Within PBE0@PBE, SnSi3 (C2/m) is found to have a theoretical energy gap of 1.5 eV. The (11-20) surface plane of PtSTe (P3m1) (d_slab = 9.6 Å) was studied in RPBE, where its theoretical energy gap equals 0.0 eV. Ba2ZrSnO6 (P4/mmm) was studied in HSE06@PBE, where its theoretical energy gap equals 5.2 eV. Measurements on BaZr0.5Sn0.5O3 (alloy, Pm-3m) find a band gap of 4.2 eV (UV-vis diffuse reflectance at room temperature). Pb2Sn4Se3Te3 (P2/m) was studied in r2SCAN, where its theoretical energy gap equals 0.0 eV. diamond cubic Si (Fd-3m) was studied in GW (G0W0 from PBE), where its theoretical energy gap equals 1.1 eV. In experiments on Si (Fd-3m), the band gap is 1.11 eV (300 K). Within optB86b-vdW, the (101) surface plane of CaCo2Ge2 (I4/mmm) (d_slab = 3.7 Å) is found to have a theoretical energy gap of 0.0 eV. fluorite calcium difluoride was studied in r2SCAN, where its theoretical energy gap equals 8.0 eV. Experimentally, it has a band gap of 12.0 eV (298 K). A sheet of 3R-moly disulfide (4-layer) was studied in HSE06, where its theoretical energy gap equals 1.5 eV.